- tetragonal ThBiTe (space group P4/nmm, no. 129): PET-OMat-S (machine-learned potential) volume 32 Å³ per atom
- orthorhombic AlInN2 (space group Cmmm, no. 65), at the lattice parameters of ScInN2: PBEsol lowest optical phonon at the zone centre (negative if imaginary) -233.6 cm⁻¹
- hexagonal WPBr (space group P-6m2, no. 187): PBE+D3(BJ) density of states within about 0.2 eV of the Fermi level 0.829 states/eV per atom
- rhombohedral SnGe6Si (space group R3m, no. 160), under biaxial strain of -1% in the (11-20) plane: WC density of states within about 0.2 eV of the Fermi level 0.027 states/eV per atom, energy relative to the unstrained cell 1.931 meV/atom, mean in-plane stress, positive in tension -1.337 GPa
- tetragonal GaBP2 (space group P-4m2, no. 115): rSCAN volume 16 Å³ per atom
- PdTe2 (space group P-3m1), -1% biaxial strain in the (0001) plane: PBE (remark: without LO-TO splitting) highest zone-center phonon 177 cm⁻¹
- CuAu-I ordered InGaAs2 (space group P-4m2, no. 115), under biaxial strain of +1.5% in the (001) plane: SevenNet-l3i5 (machine-learned potential) energy relative to the unstrained cell 2.856 meV/atom, mean in-plane stress, positive in tension 1.128 GPa
- NbMoSe3Te (space group P3m1), +2% biaxial strain in the (0001) plane: rev-vdW-DF2 calculated band gap 0.0 eV
- ScCo6Ge6 (space group P6/mmm): r2SCAN volume 13 Å³ per atom
- monoclinic WMo3S4Se4 (space group Pm, no. 6), +2% (001) biaxial strain, out-of-plane dimension fixed: rev-vdW-DF2 electron effective mass 0.65 electron masses
- In4Ga4SSe7 (space group Pm): r²SCAN+D3(BJ) hole mass (harmonic mean over directions) 0.274 m_e
- monoclinic Cu2SnS3 (space group Cc, no. 9): PBE volume 21 Å³ per atom; vs experiment: volume 20.11 Å³/atom (diffraction)
- In5BP6 (space group Cm): GFN1-xTB (tight binding) bulk modulus 73 GPa
- rhombohedral LaY (space group R3m, no. 160): r2SCAN density of states within about 0.2 eV of the Fermi level 1.442 states/eV per atom
- hexagonal MnSe (space group P6_3/mmc, no. 194): PBEsol largest spin moment on one atom 3.731 μB
- trigonal Cd7ZnS8 (space group P3m1, no. 156), under biaxial strain of -0.8% in the (11-20) plane: PET-OMat-S (machine-learned potential) volume 25 Å³ per atom
- Cd3HgSTe3 (space group Pm): revPBE+D3(BJ) (remark: doubtful: it includes the strain energy of another functional's geometry) formation energy -0.3 eV per atom
- GeSi3O8 (space group C2), -2% biaxial strain in the (001) plane: PBEsol lattice constant a 6.939 Å, lattice constant b 6.931 Å, lattice constant c 6.971 Å, density 2.822 g/cm³, mean distance to the nearest neighbour 1.645 Å, shortest distance from O to its first shell of neighbours 1.630 Å
- rhombohedral ScInO3 (space group R3c, no. 161): PBEsol electron effective mass 0.39 electron masses
- akimotoite (MgSiO3) (space group R-3), -2% uniaxial strain along [0001]: PBEsol calculated smallest direct gap 6.125 eV; vs experiment: unstrained MgSiO3 (enstatite, Pbca): band gap 8.8 eV (300 K, normal-incidence specular reflectance)
- rhombohedral Hf2Ti2C3N (space group R-3m, no. 166), under uniaxial strain of +1.5% in the [0001] direction: PBE volume 11 Å³ per atom
- AlN: HSE06 calculated smallest direct gap 5.394 eV; vs experiment: band gap 6.2 eV (adamantine, 300 K)
- CrVO4-type FePO4: LDA density of states within about 0.4 eV of the Fermi level 0.351 states/eV per atom, spin polarisation near the Fermi level -22.07 %, largest spin moment on one atom 3.725 μB; vs experiment: FePO4 (Pnma): ordered moment 4.15 μB (for Fe, at 2 K, by neutron diffraction, on a powder)
- Ba2BiTaO6 (space group Pmm2): PBE volume 18 Å³ per atom
- hexagonal Cs2Co3N2S (space group P6/mmm, no. 191): PET-OMat-S (machine-learned potential) (remark: without LO-TO splitting) highest zone-center phonon 715 cm⁻¹
- NaLaZr2O6 (space group Imm2): HSE06@PBE calculated band gap 5.7 eV
- tetragonal LaLuAl2O6 (space group I-42m, no. 121), at a pressure of 12 GPa: PBE+D3 calculated smallest direct gap 3.898 eV
- orthorhombic Pt3Zn3Bi2 (space group Pmm2, no. 25): PET-OMat-S (machine-learned potential) (remark: without LO-TO splitting) highest zone-center phonon 177 cm⁻¹
- monoclinic Al3InN4 (space group Cm, no. 8), under uniaxial strain of -1.5% in the [010] direction: r2SCAN energy relative to the unstrained cell 2.483 meV/atom, uniaxial stress, positive in tension -4.439 GPa
- tetragonal perovskite BaTiO3, under biaxial strain of +0.75% in the (001) plane: PET-OMAD-S (machine-learned potential) volume 13 Å³ per atom; vs experiment: unstrained BaTiO3 (P4mm): volume 12.86 Å³/atom (diffraction)
- TiIr3O8 (space group C2/m), +1.2% uniaxial strain along [010]: PBEsol lattice constant a 8.998 Å, lattice constant b 6.263 Å, lattice constant c 4.510 Å, density 9.833 g/cm³, mean distance to the nearest neighbour 1.958 Å, shortest distance from O to its first shell of neighbours 1.954 Å
- trigonal YLuO3 (space group P3m1, no. 156), under uniaxial strain of +1.6% in the [0001] direction: GW (G0W0 from PBE) (remark: doubtful: the result may have an error that comes from the set-up or the analysis) calculated band gap 4.4 eV